Simulation summary

At the DFT (r2SCAN) level, ScSbSTe2 in Pm (remark: doubtful: it includes the strain energy of another functional's geometry) shows a ΔEf of -0.88 eV atom⁻¹.

According to PET-OMAD-S (machine-learned potential), GeSe2 in Fdd2 (remark: doubtful: it includes the strain energy of another functional's geometry) has a ΔEf of -0.22 eV atom⁻¹. When GeSe2 (phase not stated) is measured, the formation enthalpy is -93.2 kJ/mol (single crystal, 298.15 K, mean of two discrepant calorimetric methods, uncertainty 12 kJ/mol, fluorine combustion).

According to DFT (PBE), PtTiS2Se2 in P3m1, #156 (remark: doubtful: it includes the strain energy of another functional's geometry) has a ΔEf of -0.81 eV atom⁻¹.

According to DFT (PBEsol), Pd2SrAsGe in I4mm, #107 has a ΔEf of -0.78 eV atom⁻¹.

At the DFT (PBEsol) level, LaBaAgTeO6 in F-43m, #216 shows a ΔEf of -1.90 eV atom⁻¹.

At the DFT (PBEsol) level, C16 NiZr2 (remark: doubtful: it includes the strain energy of another functional's geometry) shows a ΔEf of -0.35 eV atom⁻¹. In experiments on NiZr2 (I4/mcm), the formation enthalpy is -0.323 eV per atom (by direct synthesis calorimetry).

According to PET-OMAD-S (machine-learned potential), CsCl-type OsSi has a ΔEf of -0.41 eV atom⁻¹. When OsSi (P213) is measured, the formation enthalpy is -65.2 kJ/mol (298 K).

At the DFT (PBE) level, Sn2CuAu in P-6m2, #187 shows a ΔEf of -0.11 eV atom⁻¹.

At the SevenNet-l3i5 (machine-learned potential) level, VZr2HfN4 in Pmm2, #25 shows a ΔEf of -1.51 eV atom⁻¹.

At the r2SCAN+rVV10 level, Ti5Hf2N7 in C2/m, #12 (C2/m configuration, 43% heteroatomic pairs) (remark: doubtful: it includes the strain energy of another functional's geometry) shows a ΔEf of -2.04 eV atom⁻¹.

According to DFT (PBEsol), PdYCd in P-62m, #189 has a ΔEf of -0.70 eV atom⁻¹.

According to SCAN, Pb2HfTiO6 in P4mm (remark: doubtful: it includes the strain energy of another functional's geometry) has a ΔEf of -2.73 eV atom⁻¹.